DFT results

optB88-vdW predicts that Mo₅Ge₃ [P6₃/mcm, No. 193] has a local spin moment on Mo of 0.00 μ_B.
revPBE+D3 gives nickel orthovanadate [Cmce, No. 64] (remark: D3 may have made this false) a local spin moment on Ni of 1.48 μ_B. In experiments on it, the ordered moment is 2.4 μB (single crystal, for Ni, 0.1 K, single-crystal neutron diffraction).
r²SCAN0 gives M-type hexaferrite BaFe₁₂O₁₉ a magnetization M of 0.6 μ_B/atom. When BaFe12O19 (P63/mmc) is measured, the saturation moment per atom is 0.625 μB (M-type hexaferrite, low temperature).
HISS gives LaSbS2Br2 [P21/c] (on the r2SCAN+rVV10 structure) a computed smallest valence-to-conduction band separation at the same k-point of 3.40 eV.
optB88-vdW gives Mn5Si3-type Zr₅Si₃ [P6₃/mcm, No. 193] an a of 8.005 angstrom and a length of lattice vector c of 5.575 angstrom. In experiments on it, a = 7.87, c = 5.547 Å (Mn5Si3 type).
r²SCAN+D3 gives wulfenite (lead molybdate) (remark: D3 may have made this false) a highest Γ-point phonon frequency including LO-TO splitting of 897 cm-1.
HSE06 gives Ca12Al14O33 [I-4] (remark: the highest polar mode's) a Γ-point TO mode frequency of 933 cm-1.
PBE0 predicts that tetragonal CeC2 [I4/mmm] has an a of 3.874 angstrom and a length of lattice vector c of 6.469 angstrom. Experimentally, it has a = 3.878, c = 6.473 Å (tetragonal).
r²SCAN gives hexagonal Ce₃Al a binding energy per atom relative to free atoms of 4.09 eV per atom.
RPBE predicts that RbTiO(AsO4) [Pna21] has an ε_s of 19.
r²SCANh gives vanadium(III) chloride [R3̄, No. 148] (remark: in its own antiferromagnetic order) a magnetization M of 0.0 μ_B/atom.
vdW-DF2 gives lanthanum oxysulfate [C2/c, No. 15] an average volume per atom of 15 Å³ per atom.